Calculated properties

Measurements on undoped Cs2 Hg3 Se4 (Ibam) find a band gap of 2.1 eV. mTASK predicts that neutral v_{Cs} in Cs2 Hg3 Se4 (#12) (calculated in a cell of 36 atoms) has a calculated widest gap in the density of states around E_F of 2.365 eV and a calculated E_LUMO − E_HOMO of 0.000 eV.

MS2 predicts that neutral P_{As} (site 3 of 3) in Al6 As3 P2 Sb1 (#156) (calculated in a cell of 48 atoms) has a calculated widest gap in the density of states around E_F of 0.827 eV and a calculated E_LUMO − E_HOMO of 0.827 eV.

r2SCAN+D3(BJ)-ATM gives As substituting for S (next to 1 Ag, 2 Y and 1 Zr) in YAgZrS4 (Imma) (1 in 16) a calculated widest gap in the density of states around E_F of 0.419 eV and a calculated E_LUMO − E_HOMO of 0.000 eV.

HSEsol predicts that Se_{Ti} in LT-TiPtGe (1 of 8 replaced) has a calculated widest gap in the density of states around E_F of 1.365 eV and a calculated E_LUMO − E_HOMO of 1.365 eV.

In experiments on InAs (wurtzite, P63mc), the band gap is 0.44 eV (nanostructure, 300 K, polarized photocurrent spectroscopy). HSE06 predicts that Na_{In} in wurtzite indium(III) arsenide (1 of 18 replaced) (remark: doubtful: the moment doesn't fit the electron count, so bands are partly filled on this k-mesh) has a calculated widest gap in the density of states around E_F of 0.235 eV, a calculated E_LUMO − E_HOMO of 0.000 eV, a net spin magnetization integrated over the cell of 0.763 μ_B and a maximum atom-resolved spin moment of 0.113 μ_B.

Experiment gives Sr2SnO4 (Cmce) an optical gap of 4.6 eV (roughly, at an unstated temperature, by optical absorption). HSE06 predicts that distrontium stannate (#64) has a calculated widest gap in the density of states around E_F of 4.678 eV and a calculated E_LUMO − E_HOMO of 4.678 eV.

HSE06 predicts that Ag3 Cl17 I1 K3 Os3 (#1) has a calculated widest gap in the density of states around E_F of 1.484 eV, a calculated E_LUMO − E_HOMO of 1.285 eV and a maximum atom-resolved spin moment of 1.363 μ_B.

HISS gives neutral Br_{i} in Br2 Cs1 F1 Sn1 (#2) (calculated in a cell of 30 atoms) a calculated widest gap in the density of states around E_F of 2.239 eV, a calculated E_LUMO − E_HOMO of 1.318 eV, a net spin magnetization integrated over the cell of 1 μ_B and a maximum atom-resolved spin moment of 0.149 μ_B.

HSEsol predicts that Sc_{Ba} (10-fold site) in tribarium silicate (#140) (1 of 12 replaced) has a calculated widest gap in the density of states around E_F of 3.673 eV, a calculated E_LUMO − E_HOMO of 1.171 eV, a net spin magnetization integrated over the cell of 1 μ_B and a maximum atom-resolved spin moment of 0.067 μ_B.

HSE06 predicts that Al_{Zn} (site 2 of 3) in Mg2 O7 Zn5 (#166) (doped with 20% aluminum) has a calculated widest gap in the density of states around E_F of 0.313 eV and a calculated E_LUMO − E_HOMO of 0.000 eV.

HSE06 predicts that Bi2Al4O9 (Pbam) has a calculated widest gap in the density of states around E_F of 4.120 eV and a calculated E_LUMO − E_HOMO of 4.120 eV.

MS-B86bl gives Ta_{Ca} in orthorhombic calcium zirconium oxide (#62) (1 of 8 replaced) a calculated widest gap in the density of states around E_F of 3.079 eV and a calculated E_LUMO − E_HOMO of 0.740 eV.